orthorhombic InAlAsP [Pmm2] by PET-OMat-S (machine-learned potential) → lowest optical phonon frequency at Γ (imaginary shown as negative) 79.15 cm^-1
monoclinic indium monoselenide [C2/m], +1.2% (001) biaxial strain by PBE+D3(BJ) → lowest optical phonon frequency at Γ (imaginary shown as negative) 46.56 cm^-1
tetragonal ScZn2 [I4/mmm] by PET-OMAD-S (machine-learned potential) → lowest optical phonon frequency at Γ (imaginary shown as negative) 155.1 cm^-1
trigonal silica (SiO2) [P3121], +2.4% (0001) biaxial strain by DFT (PBEsol) → lowest optical phonon frequency at Γ (imaginary shown as negative) 105.9 cm^-1, average high-frequency dielectric constant 2.436, mean long-wavelength refractive index 1.561, Δn (ne − no) 0.001; vs measured: unstrained SiO2 (quartz (amethyst), P3121): size of the birefringence 0.009 (single crystal); unstrained SiO2 (quartz, P3121): refractive index 1.552 (single crystal, at 515 nm); unstrained SiO2 (α-quartz, P3121): electronic permittivity 2.4
hexagonal zinc telluride [P63mc] by DFT (PBE) → lowest optical phonon frequency at Γ (imaginary shown as negative) 42.56 cm^-1
alpha-cesium lead iodide [Pm-3m], at 0.5 GPa by DFT-LDA → lowest optical phonon frequency at Γ (imaginary shown as negative) -28.68 cm^-1
TaSe2, sheet, +0.75% uniaxial strain along a shortest lattice vector by DFT (PBEsol) → lowest optical phonon frequency at Γ (imaginary shown as negative) 134.4 cm^-1
rhombohedral CuGaSTe [R3m], +2% strain along the [0001] axis, no transverse cell relaxation by DFT (PBEsol) → lowest optical phonon frequency at Γ (imaginary shown as negative) 50.91 cm^-1
cubic GeSi7 [P-43m], -0.75% (001) biaxial strain by PET-OMat-S (machine-learned potential) → lowest optical phonon frequency at Γ (imaginary shown as negative) 122.7 cm^-1
hexagonal HfZr [P-6m2], (0001) biaxial strain, ε∥ = +2%, ε⊥ = 0 by DFT-LDA → lowest optical phonon frequency at Γ (imaginary shown as negative) 76.96 cm^-1
trigonal SnCSi [P3m1] by PET-OMAD-S (machine-learned potential) → lowest optical phonon frequency at Γ (imaginary shown as negative) -273.4 cm^-1
orthorhombic CuBiCl4 [Cmmm] by r2SCAN meta-GGA → lowest optical phonon frequency at Γ (imaginary shown as negative) 17.64 cm^-1
half-Heusler TaFeSb [F-43m], -0.5% (001) biaxial strain by DFT (PBEsol) → lowest optical phonon frequency at Γ (imaginary shown as negative) 181.9 cm^-1, average high-frequency dielectric constant 20.90, mean long-wavelength refractive index 4.571
monoclinic RuNbN2 [P2/m] by PET-OMat-S (machine-learned potential) → lowest optical phonon frequency at Γ (imaginary shown as negative) -226.1 cm^-1
tetragonal BaAg2O2 [I41/amd] by MACE-MPA-0 (machine-learned potential) → lowest optical phonon frequency at Γ (imaginary shown as negative) -50.57 cm^-1
orthorhombic Ta2NbVO10 [Pmm2] by PET-OMat-S+D3(BJ) (machine-learned potential) → lowest optical phonon frequency at Γ (imaginary shown as negative) -430.8 cm^-1
tetragonal NiMo [P4/mmm] by SevenNet-l3i5 (machine-learned potential) → lowest optical phonon frequency at Γ (imaginary shown as negative) 137.5 cm^-1
wurtzite aluminum antimonide [P63mc] by RPBE+D3 → lowest optical phonon frequency at Γ (imaginary shown as negative) 46.64 cm^-1
tetragonal NbZrTi2O8 [I-4m2] by MACE-MPA-0 (machine-learned potential) → lowest optical phonon frequency at Γ (imaginary shown as negative) 101.2 cm^-1
tetragonal Na3ScF2Cl4 [I4/mmm] by PET-MAD-S 1.6 (machine-learned potential) → lowest optical phonon frequency at Γ (imaginary shown as negative) -59.32 cm^-1
orthorhombic FeCo2Ni [Cmmm] by DFT (PBE) → lowest optical phonon frequency at Γ (imaginary shown as negative) 125.0 cm^-1
tetragonal CaLa4ZnSe8 [I-4] by PET-OMat-S (machine-learned potential) → lowest optical phonon frequency at Γ (imaginary shown as negative) -26.42 cm^-1
SrNbO3 [Pm-3m], on the lattice of SrTiO3 by DFT (PBEsol) → lowest optical phonon frequency at Γ (imaginary shown as negative) 131.2 cm^-1
t-tellurium, -1.5% (0001) biaxial strain by PBEsol+D3 → lowest optical phonon frequency at Γ (imaginary shown as negative) 67.59 cm^-1
Y3LuSi6N8O6 [Cm] by MACE-MPA-0 (machine-learned potential) → lowest optical phonon frequency at Γ (imaginary shown as negative) 64.04 cm^-1
GaAlSb2 [C2/m] by PET-OMAD-S (machine-learned potential) → lowest optical phonon frequency at Γ (imaginary shown as negative) -32.90 cm^-1
CrWN2 [P-3m1] by DFT (PBEsol) (remark: doubtful) → lowest optical phonon frequency at Γ (imaginary shown as negative) 171.9 cm^-1
wurtzite silicon carbide, input structure: wurtzite (B4) by DFT (PBEsol) → lowest optical phonon frequency at Γ (imaginary shown as negative) 253.2 cm^-1, average high-frequency dielectric constant 7.144, mean long-wavelength refractive index 2.673, Δn (ne − no) 0.071; vs measured: electronic permittivity 6.84 (along c, long-wavelength limit of Cauchy fit to measured indices), refractive index 2.6686 (2H, at 500 nm); SiC (α (4H or 6H)): size of the birefringence 0.043 (single crystal, at 589 nm)
rhombohedral dysprosium orthogallate (DyGaO3) [R3c] by MACE-MPA-0 (machine-learned potential) → lowest optical phonon frequency at Γ (imaginary shown as negative) 117.0 cm^-1
rhombohedral In3Ga4Sb2As5 [R3m] by PET-OMAD-S (machine-learned potential) → lowest optical phonon frequency at Γ (imaginary shown as negative) 23.75 cm^-1
TiO2 [P3221], -0.8% biaxial strain in the (0001) plane by PET-OMAD-S (machine-learned potential) → lowest optical phonon frequency at Γ (imaginary shown as negative) 25.44 cm^-1
Cu2Al3 [P-3m1] by r2SCAN meta-GGA → lowest optical phonon frequency at Γ (imaginary shown as negative) 129.7 cm^-1